Simulation summary

Task: estimate the CHGNet 0.3.0 (machine-learned potential) result for CdO2Sr (P4/mmm) (keeping the SrFeO2 lattice).
Answer: shear modulus (Hill average) 52.01 GPa, Young's modulus (Hill average) 139.6 GPa, elastic constant C11 408.2 GPa, elastic constant C12 198.7 GPa, elastic constant C13 58.20 GPa and elastic constant C33 137.2 GPa

Q: What does SevenNet-l3i5 (machine-learned potential) give for NiPd (Fd-3m)?
A: The formation energy is 0.07 eV/atom.

Task: estimate the PBE+D3(BJ) result for a two-dimensional (2D) nanosheet of CGe2O2 (+1.5% equibiaxial in-plane strain).
Answer: ionization energy 7.51 eV

Q: What does DFT-PBE give for Al2As3Ga (Cm) (Cm-type order, 44% pairs of dissimilar atoms)?
A: The volume is 23.7 Å³/atom.

Q: What does DFT (LDA) give for Ba2NiSe6W (Fm-3m)?
A: The density of states within about 0.2 eV of the Fermi level is 0.692 states/eV per atom.

Task: estimate the DFT-PBEsol result for CsH2K (R-3m).
Answer: density 2.777 g/cm³, mean distance to the nearest neighbour 2.914 Å, lattice constant a 4.163 Å, lattice constant c 20.80 Å and mean distance from the K site to its 6 nearest neighbours 2.861 Å

Q: What does rVV10 give for MgGe2ZrO5 (P3m1) (+0.75% biaxial strain in the (0001) plane) (remark: doubtful)?
A: The mean electron effective mass is 0.79 m_e.

Q: What does DFT-PBE give for KO6ScZr2 (Amm2)?
A: The hole mass (harmonic mean over directions) is 1.869 m_e.

Q: What does SevenNet-l3i5 (machine-learned potential) give for iron (Fm-3m)?
A: The volume is 10.7 Å³/atom.
Experiment gives it a volume of 11.58 Å³/atom (diffraction).

Task: estimate the MACE-MPA-0 (machine-learned potential) result for In3PAsSb (P3m1).
Answer: volume 30.6 Å³/atom

Q: What does DFT-PBE give for tetragonal BaTiO3 (P4mm) (-1.2% uniaxial strain along [001])?
A: The energy relative to the unstrained cell is 0.439 meV/atom and the uniaxial stress, positive in tension is -0.698 GPa.

Task: estimate the HSE06@PBE result for InGa2AlAs4 (P-4m2) (-3.6% uniaxial strain along [100]).
Answer: calculated smallest direct gap 1.024 eV

Q: What does DFT-PBE give for scandium tantalate (Cmmm)?
A: The hole mass (harmonic mean over directions) is 2.234 m_e.

Q: What does DFT-PBE give for HfMoP2 (Imm2) (uniaxial [100] strain of -2.4%)?
A: The density of states at the Fermi level is 0.170 states/eV per atom, the mean Fermi velocity is 3.231 10⁵ m/s, the energy relative to the unstrained cell is 6.591 meV/atom and the uniaxial stress, positive in tension is -5.315 GPa.

Task: estimate the RPBE result for RuCuAl (F-43m) (-1.5% biaxial strain in the (111) plane) (remark: doubtful).
Answer: mean in-plane stress, positive in tension -1.461 GPa

Q: What does DFT-PBE give for InLi2Ni (P-43m)?
A: The largest spin moment on one atom is 0.000 μB.

Task: estimate the DFT-PBEsol result for a sheet of PtSe2.
Answer: ionization energy 5.72 eV

Q: What does DFT-PBE give for B4Ga3O12Sc (R32) (keeping the YGa3B4O12 lattice)?
A: The mean distance to the nearest neighbour is 1.524 Å and the mean distance from the Sc site to its 6 nearest neighbours is 2.293 Å.

Task: estimate the DFT (LDA) result for WGeSiS6 (P2).
Answer: mean electron effective mass 0.61 m_e

Task: estimate the HSE06@PBE result for Mo2SSe3 (P3m1).
Answer: calculated smallest direct gap 1.686 eV

Task: estimate the DFT-r2SCAN result for Cd4S2SeTe (Cm).
Answer: lattice constant a 15.96 Å, lattice constant b 4.336 Å, lattice constant c 7.468 Å, density 5.232 g/cm³, mean distance to the nearest neighbour 2.607 Å and β of the conventional cell 117.7 °

Task: estimate the DFT-PBEsol result for CMgSSn (R3m).
Answer: density 3.858 g/cm³, mean distance to the nearest neighbour 2.212 Å, lattice constant a 3.785 Å, lattice constant c 19.48 Å and mean distance from the S site to its 4 nearest neighbours 2.629 Å

Task: estimate the WC result for Ca2HfO6Zr (P4mm) (remark: doubtful: it includes the strain energy of another functional's geometry).
Answer: formation energy -3.29 eV/atom

Q: What does PBEsol+D3(BJ) give for AlAs2Ga2P (I-4m2) (biaxial ε∥ = -2.4%, (100) plane)?
A: The mean electron effective mass is 0.35 m_e.